DFT results

Within BEEF-vdW, TaTiVN3 (P-6) is found to have a formation energy per atom of -1.1 eV per atom.
Within r2SCAN, MnIr2 (Cmmm) ([010] axis strained uniaxially by +2.4%) is found to have a cell length a of 3.804 angstrom, a b lattice parameter of 11.90 angstrom, a c of 3.724 angstrom, a volumetric mass density of 17.32 g/cm³, a mean distance to the closest neighbouring atom of 2.662 angstrom and a largest Ir–ligand distance in the first coordination shell of 2.776 angstrom.
Within PET-MAD-S 1.6+D3(BJ) (machine-learned potential), TeO3 (R-3c) (-2% biaxial strain in the (0001) plane) is found to have an energy relative to the unstrained structure of 5.222 meV atom⁻¹ and an average in-plane stress (tensile positive) of -3.858 GPa.
AlBN2 (R3m) (+1.5% uniaxial strain along [0001]) was studied in PBEsol, where its calculated VBM–CBM gap equals 2.7 eV.
Experimentally, unstrained PdCoO2 (R-3m) has a plasma energy of 4.09 eV (single crystal, in the basal plane, Drude fit to the optical conductivity). delafossite PdCoO2 (shear strain of +3.6% between the [11-20] and [0001] directions) was studied in PBEsol, where its DOS near EF (about ±0.2 eV) equals 0.192 states/eV per atom, its Fermi-surface average of vF equals 4.432 10⁵ m/s, its isotropically averaged Drude plasma energy equals 3.547 eV, its ρ0λ averaged over transport directions equals 22.59 10⁻¹⁶ Ω m², its energy relative to the unstrained structure equals 2.528 meV atom⁻¹ and its shearing stress equals 2.232 GPa.
Within PBEsol, MgZr3 (I4/mmm) (biaxially strained by +0.75% in the (001) plane) is found to have a calculated VBM–CBM gap of 0.0 eV.
CdHfN2 (R-3m) (biaxially strained by -1.6% in the (0001) plane) was studied in r²SCAN+SOC, where its calculated VBM–CBM gap equals 2.1 eV.
Within rev-vdW-DF2, Ti2Mo2GeSi (P4mm) is found to have a DOS near EF (about ±0.2 eV) of 0.670 states/eV per atom.
MnNi5 (P-6m2) was studied in PET-OMat-S (machine-learned potential), where its atomic volume equals 11 Å³/atom.
Ti3Pd5 (P4/mmm) (biaxially strained by -1.5% in the (001) plane) was studied in HISS, where its calculated VBM–CBM gap equals 0.0 eV.
Within r2SCAN, CsRbLi4F6 (Cmmm) (remark: without LO-TO splitting) is found to have a top zone-centre optical mode of 453 cm-1.
elpasolite Cs2NaScBr6 was studied in r²SCAN+D3(BJ)-ATM, where its atomic volume equals 34 Å³/atom.
Within rVV10, Hf2TiS6 (P-3m1) (-1% biaxial strain in the (0001) plane) is found to have an atomic volume of 21 Å³/atom.
AuAg2Sn2Sb (R-3m) was studied in rMS-RPBEl, where its DOS near EF (about ±0.2 eV) equals 0.487 states/eV per atom.
Within vdW-DF-cx, Pt2Pb3Se2Te3 (R3m) is found to have a DOS near EF (about ±0.2 eV) of 0.406 states/eV per atom.
In2AlN3 (I-4m2) (+1.5% biaxial strain in the (001) plane, other dimensions held) was studied in AM05, where its calculated VBM–CBM gap equals 0.4 eV.
LiFeCl6 (P-1) was studied in r2SCAN, where its longitudinal sound speed in the polycrystalline material equals 3.594 km s⁻¹, its polycrystalline transverse sound velocity equals 1.977 km s⁻¹ and its θD from elastic constants equals 236.3 K.
IrCuAl2 (Fm-3m) was studied in PBEsol, where its formation energy per atom equals -0.6 eV per atom.
TaRuN (P4/nmm) was studied in optPBE-vdW, where its DOS near EF (about ±0.2 eV) equals 0.733 states/eV per atom.
NbRhPtPd (I-4m2) was studied in PBEsol, where its c13 equals 209.6 GPa, its c33 equals 384.3 GPa, its c44 equals 147.9 GPa, its isotropically averaged Drude plasma energy equals 4.524 eV, its ab-plane unscreened plasma frequency equals 4.348 eV and its intraband plasma energy for polarisation parallel to the c axis equals 4.856 eV.
BaWSe4 (I41/a) was studied in r2SCAN, where its volumetric mass density equals 5.386 g/cm³, its mean distance to the closest neighbouring atom equals 2.493 angstrom, its cell length a equals 6.778 angstrom, its c equals 17.10 angstrom and its mean radius of the first coordination shell around the selenium site equals 2.318 angstrom.
Within GW (G0W0@PBEsol), BeSO4 (anhydrous beryllium sulfate) (I-4) (pressurized to 3 GPa) is found to have a calculated Eg (direct) of 10.93 eV.
In2Sb2S3Se3 (R3m) was studied in rVV10, where its atomic volume equals 26 Å³/atom.
Within r²SCAN+rVV10, TaIrCoNi (I-4m2) is found to have a DOS near EF (about ±0.2 eV) of 0.681 states/eV per atom, a Fermi-surface average of vF of 3.073 10⁵ m/s, a spin polarization near EF of -37.13 % and a maximum local spin moment of 1.610 Bohr magnetons.
Within r²SCAN+rVV10, rhombohedral LaNiO3 is found to have a DOS near EF (about ±0.4 eV) of 0.115 states/eV per atom, a spin polarization near EF of 92.06 % and a maximum local spin moment of 1.000 Bohr magnetons.
In3YSb2Te6 (Cm) was studied in PBEsol, where its lowest optical-branch frequency at the BZ center (negative for an imaginary mode) equals 38.84 cm-1.
PbAl2O4 (lead aluminate) (P6322) was studied in B1WC, where its calculated Eg (direct) equals 4.547 eV.
Experimentally, unstrained Si3N4 (phase not stated) has an electronic permittivity of 4. Experimentally, unstrained Si3N4 (α, P31c) has a refractive index of 2.1 (single crystal). Within r2SCAN, α-trisilicon tetranitride (shear strain of +6.75% between the [0001] and [11-20] directions) is found to have a lowest optical-branch frequency at the BZ center (negative for an imaginary mode) of 201.5 cm-1, a one-third of the trace of the high-frequency dielectric tensor of 4.040 and a polarization-averaged long-wavelength refractive index of 2.010.
Within MACE-MPA-0 (machine-learned potential), In5AlAs2Sb4 (P3m1) (biaxially strained by -2% in the (0001) plane) is found to have an energy relative to the unstrained structure of 7.368 meV atom⁻¹ and an average in-plane stress (tensile positive) of -1.823 GPa.
Within PET-OMat-S (machine-learned potential), AgCd2InS4 (I-42m) (-1.5% biaxial strain in the (001) plane) (remark: without LO-TO splitting) is found to have a top zone-centre optical mode of 296 cm-1.
Experiment gives unstrained ZnSe (zinc blende, F-43m) a highest zone-centre phonon of 205 cm⁻¹ (powder, 300 K, Raman scattering). Within PBEsol, ZnSe (zinc monoselenide) (P3m1) (biaxially strained by +1% in the (0001) plane) (remark: without LO-TO splitting) is found to have a top zone-centre optical mode of 241 cm-1.
Within SevenNet-l3i5 (machine-learned potential), ScIr2Ga (Fm-3m) (ε_biax = +2% in the (110) plane, all other strains zero) (remark: without LO-TO splitting) is found to have a top zone-centre optical mode of 213 cm-1.